DFT results

Q: What does DD-r2SCANH with spin-orbit coupling give for ZnHfTeO6 in P312?
A: The computed band gap is 5.85 eV.

Task: estimate the r2SCAN+U result for monoclinic GdScWO₆ in P2/c.
Answer: computed band gap 3.69 eV

Q: What does r²SCAN give for monoclinic Cr₃Te₄?
A: The largest atomic moment is 3.57 μB, the magnetisation is 0.66 T, the size of the spin polarisation at Fermi level is 99 % and the lead of parallel spins over the best other order is 30 meV per magnetic atom.
Experimentally, Cr3Te4 (C2/m) has an ordered moment of 2.68 μB (monoclinic, single crystal, for Cr, 3 K, field-dependent magnetization M(H)) and a saturation moment per atom of 0.986 μB (monoclinic).

Q: What does r²SCAN give for rhombohedral PdAu₂Bi₃ in R3̄m?
A: The shear modulus is 16 GPa and the Young's modulus is 45 GPa.

Q: What does GGA-PBE give for cubic CaMgSc₄O₈ in F4̄3m?
A: The density is 3.42 g/cm³, the energy above competing phases is 20 meV/atom and the cohesive energy is 6.52 eV/atom.

Task: estimate the r2SCANh result for orthorhombic FrAuO₂ in Cmcm.
Answer: net moment 0.00 μB/atom

Task: estimate the GGA-PBE result for hexagonal TiTa₂B₆ in P6/mmm.
Answer: density 9.74 g/cm³, energy above competing phases 1 meV/atom, cohesive energy 7.37 eV/atom and states at Fermi level 0.25 per eV per atom

Q: What does r²SCAN give for trigonal WPdP₈ in P3̄1c?
A: The shear modulus is 110 GPa and the Young's modulus is 266 GPa.

Task: estimate the r²SCAN result for hexagonal La₃TlGe in P6₃/mmc.
Answer: density 7.40 g/cm³, cohesive energy 4.19 eV/atom and states at Fermi level 0.45 per eV per atom

Q: What does r²SCAN give for ZrMnSn in P4/nmm?
A: The largest atomic moment is 3.85 μB, the magnetisation is 0.67 T, the size of the spin polarisation at Fermi level is 15 % and the lead of parallel spins over the best other order is 9 meV per magnetic atom.

Q: What does HSE give for trigonal TlCu₃S₂ in P3̄m1?
A: The energy of formation is -0.35 eV/atom.
Experiment gives TlCu3S2 (C2/m) a formation enthalpy of -159.2 kJ/mol, or -0.275 eV/atom (298 K, EMF).

Q: What does r2SCAN+U give for KNa3AgF5 in R3m?
A: The density is 3.52 g/cm³ and the energy above competing phases is 36 meV/atom.

Q: What does HSE give for Rb2PdClF3 in P1?
A: The computed band gap is 3.92 eV.

Task: estimate the HSE result for Cd2Mn3O8 in R-3m.
Answer: computed least direct gap 3.11 eV

Task: estimate the r2SCAN+rVV10 result for monoclinic Zn₂(Se₂)₂·11H₂O in P2₁.
Answer: volume 11.7 Å³/atom

Task: estimate the HSE result for monoclinic MgSiTe₃ in C2/m.
Answer: computed band gap 1.32 eV

Task: estimate the r²SCAN result for tetragonal SrBe₂N₂ in I4/mcm.
Answer: density 3.75 g/cm³, energy above competing phases -122 meV/atom and cohesive energy 5.02 eV/atom

Task: estimate the r2SCAN+U result for monoclinic Ac₂CoInO₆ in C2/m.
Answer: density 9.26 g/cm³ and energy above competing phases 32 meV/atom

Q: What does r2SCAN, calibrated give for Sr3Fe2W2O12 in R3 (element: Fe)?
A: The isomer shift of ⁵⁷Fe is 0.52 mm/s.

Task: estimate the r²SCAN result for orthorhombic Lu₄BiO₄Br in Imma.
Answer: energy of formation -3.05 eV/atom

Q: What does r2SCAN+rVV10 give for Li2BeF4 in R-3?
A: The net moment is 0.00 μB/atom.

Task: estimate the r2SCAN+U result for Cs2V3O8 in P4bm (remark: the magnetic order is undecided).
Answer: net moment 0.08 μB/atom

Task: estimate the r2SCAN+rVV10 result for monoclinic PtIn₂I₈ in C2/m.
Answer: net moment 0.00 μB/atom

Q: What does r²SCAN give for orthorhombic Ba₃Rh₉Zn₂In₄ in Cmmm?
A: The density is 8.82 g/cm³, the energy above competing phases is -2 meV/atom, the cohesive energy is 4.17 eV/atom and the states at Fermi level is 0.50 per eV per atom.

Q: What does the RPA on formation and cohesion (on PBEsol's orbitals) give for tetragonal RhSbO₄ in I4₁md?
A: The formation energy by the RPA is -1.21 eV per atom and the cohesive energy by the RPA is 4.16 eV per atom.

Task: estimate the r2SCAN+rVV10 result for NiIrPS3 in Pmn21.
Answer: volume 15.5 Å³/atom

Q: What does GGA-PBE give for V3B4P in P-6m2?
A: The density is 5.17 g/cm³, the energy above competing phases is -22 meV/atom, the cohesive energy is 6.37 eV/atom and the states at Fermi level is 0.45 per eV per atom.

Task: estimate the the RPA on formation and cohesion (on PBEsol's orbitals) result for SrRh6As4 in P-6m2.
Answer: cohesive energy by the RPA 4.78 eV per atom

Task: estimate the r²SCAN result for Cs2TeO3 in P321.
Answer: density 4.58 g/cm³, energy above competing phases -121 meV/atom and cohesive energy 3.64 eV/atom

Q: What does HSE give for CsKSnI6 in Cm?
A: The computed least direct gap is 1.15 eV.

Task: estimate the r²SCAN result for Ti6PtAuN2 in Fm-3m.
Answer: density 8.55 g/cm³, energy above competing phases 2 meV/atom and cohesive energy 5.92 eV/atom

Q: What does PBEsol+DMFT at 600 K with a fixed double counting, paramagnetic give for monoclinic Zr₃Fe in C2/m (double counting: fixed, kelvin: 600)?
A: The paramagnet's gap by DMFT is 0.0 eV, the mass enhancement by DMFT is 1.1, the electronic heat capacity coefficient γ by DMFT, per formula unit is 13.8 mJ/(mol K²), the lasting local moment by DMFT is 0.3 μB and the instantaneous local moment by DMFT is 1.80 μB.